Calculated properties

Calculations on tetragonal CaO3V [P4mm, #99] with HSE06 yield a formation energy of -2.86 eV per atom.
With r2SCAN+U, we obtain for monoclinic BaCoInO4 [P21/c, #14] a formation energy of -1.97 eV per atom.
Calculations on orthorhombic AgCMo6 [Amm2, #38] with r²SCAN yield a formation energy of 0.05 eV per atom.
With r²SCAN, we obtain for PtGaAlO5 [P-1] a formation energy of -1.90 eV per atom.
Calculations on monoclinic FeMgNiSe4Sn [Pc, #7] with r2SCAN+rVV10 yield a formation energy of -0.56 eV per atom.
With r2SCAN+rVV10, we obtain for monoclinic LaO5W [P21/c, #14] a formation energy of -2.76 eV per atom.
Calculations on orthorhombic CdFrNdPo3 [Cmcm, #63] with r2SCAN+rVV10 yield a formation energy of -1.07 eV per atom.
Calculations on tetragonal AsKMn [P4/nmm, #129] with r²SCAN yield a formation energy of -0.69 eV per atom.
Calculations on orthorhombic AgLi2O2 [Immm, #71] with r²SCAN yield a formation energy of -1.29 eV per atom.
With HSE06, we obtain for trigonal F23H9K3O3SrV3 [P3, #143] a formation energy of -2.46 eV per atom.
With r²SCAN, we obtain for tetragonal GaIr8Ti3 [P4/mmm, #123] a formation energy of -0.81 eV per atom.
With r2SCAN+rVV10, we obtain for orthorhombic CrGaGeS5 [Pnma, #62] a formation energy of -0.70 eV per atom.
In experiments on Mg4Nb2O9 (P-3c1), the formation enthalpy is -4424 kJ/mol (powder, DSC heat of reaction of MgO with Nb2O5). Calculations on corundum-type Mg4Nb2O9 with r²SCAN yield a formation energy of -3.00 eV per atom.
Calculations on orthorhombic CO5SbTi [Cmce, #64] with r2SCAN+U+rVV10 yield a formation energy of -2.02 eV per atom.
Calculations on Pd5As3 [I-43m] with r2SCAN+rVV10 yield a formation energy of -0.25 eV per atom.
Calculations on orthorhombic Cu2Ni2O5 [Pnnm, #58] with r2SCAN+U yield a formation energy of -0.74 eV per atom.